Experiment gives unstrained AgBr (Fm-3m) a highest zone-centre phonon of 85 cm⁻¹ (25 K, far-infrared reflection). According to AM05, bromargyrite (AgBr) (ε_biax = +1% in the (111) plane, all other strains zero) (remark: without LO-TO splitting) has a highest phonon wavenumber at q = 0 (without LO–TO splitting) of 78 1/cm.
According to MACE-MPA-0 (machine-learned potential), CdZn₃O₄ (Pm) has a volume per atom of 13.4 A^3/atom.
At the optB88-vdW level, arsenopyrite (FeAsS) (-3% (100) biaxial strain) (remark: doubtful) shows a reciprocal of the direction-averaged inverse hole effective mass of 1.257 m_e.
According to DFT (PBE), a sheet of InSbSeTe2 (remark: without LO-TO splitting) has a highest phonon wavenumber at q = 0 (without LO–TO splitting) of 176 1/cm.
According to vdW-DF-cx, ZnSiN2 (P3m1) (+1.5% biaxial strain in the (0001) plane) (remark: without LO-TO splitting) has a highest phonon wavenumber at q = 0 (without LO–TO splitting) of 976 1/cm.
According to r2SCAN meta-GGA, YbSi (Cmcm) (+1.6% [100] uniaxial strain) (remark: doubtful: two programs disagree under PBEsol) has an average DOS within approximately ±0.2 eV of the Fermi level of 0.307 states/eV per atom, a mean Fermi velocity ⟨v_F⟩ of 3.669 10⁵ m/s and a strain energy per atom of 1.548 meV/atom.
According to DFT (PBEsol), Ti₃VO₈ (Cmmm) (+1.2% (100) biaxial strain) has a volume per atom of 10.4 A^3/atom.
According to DFT (PBE), LaBiGa₂O₆ (P4/mmm) (pressure: 5 GPa) has a unit cell dimension a of 3.875 angstrom, a unit-cell edge length c of 7.740 angstrom, a D_calc of 8.333 g/cm^3, an average distance from each atom to its closest neighbor of 2.095 angstrom, a distance from bismuth to the closest atom in its first coordination shell of 2.740 angstrom and a d_max from Bi to its first coordination shell of 2.743 angstrom.
According to Stillinger-Weber (force field), HgCd₂S₂Se (Imm2) (remark: without LO-TO splitting) has a highest phonon wavenumber at q = 0 (without LO–TO splitting) of 368 1/cm.
According to DFT (PBEsol), Hf₅Zr₃N₈ (Cm) (-1% [010] uniaxial strain) has a unit cell dimension a of 10.63 angstrom, a cell length b of 3.160 angstrom, a unit-cell edge length c of 11.09 angstrom, a D_calc of 11.58 g/cm^3, an average distance from each atom to its closest neighbor of 2.236 angstrom and a distance from zirconium to the closest atom in its first coordination shell of 2.262 angstrom.
At the DFT (PBE) level, Sr₂RuNbO₆ (C2/m) (-1% [010] uniaxial strain) shows a net magnetization of 0.10 μB per atom.
According to Stillinger-Weber (force field), CdZn3Se2Te2 (P-4m2) (remark: without LO-TO splitting) has a highest phonon wavenumber at q = 0 (without LO–TO splitting) of 318 1/cm.
According to DFT (PBEsol), AuIn₃ (C2/m) (-2.25% (001) biaxial strain) has a volume per atom of 23.0 A^3/atom.
According to DFT (PBEsol), Fe2PtPd (P4/mmm) (spins ferromagnetic) has a ΔH_f of -0.12 eV per atom.
According to DFT (PBE), Au4SnBi (R3) (at 8 GPa) has a volume per atom of 20.1 A^3/atom.
According to DFT-LDA, Mo₂SeTe₃ (Imm2) (-1% (010) biaxial strain) has a calculated E_g of 0.70 eV.
At the DFT-LDA level, Na3BS3 (C2/c) (+4.5% shear strain between [001] and [010]) shows a strain energy per atom of 1.487 meV/atom and a shearing stress of 0.561 GPa.
According to PET-MAD-S 1.6 (machine-learned potential), GaAlNSb (Pmm2) has a bulk modulus K of 83 GPa.
According to DFT (PBE), SnSi4C2Ge3 (Cm) has a unit cell dimension a of 12.38 angstrom, a cell length b of 3.588 angstrom, a unit-cell edge length c of 8.972 angstrom, a D_calc of 4.510 g/cm^3, an average distance from each atom to its closest neighbor of 2.104 angstrom and a conventional unit cell angle β of 119.1 deg.
When CoFe (Pm-3m) at ambient pressure is measured, the saturation moment per atom is 2.5 μB (0 K). At the DFT (PBEsol) level, B2 CoFe (Pm-3m) (at 5 GPa) shows a net magnetization of 2.24 μB per atom.
According to DFT (PBEsol), Zr₄TiO₁₀ (R-3m) has a calculated direct band gap of 2.149 eV.
As measured, HCoO2 (P63/mmc) has a volume of 7.77 Å³/atom (diffraction). At the DFT (PBEsol) level, HCoO2 (Cmcm) shows a volume per atom of 7.5 A^3/atom.
According to HSE06@PBE, HfZrO₄ (P2₁) (-0.8% (100) biaxial strain) has a calculated direct band gap of 5.692 eV.
At the DFT (PBEsol) level, Al₈As₇Sb (Pm) (+2% (001) biaxial strain) shows a d_max from Sb to its first coordination shell of 2.653 angstrom and a (001) out-of-plane strain of -1.682 %.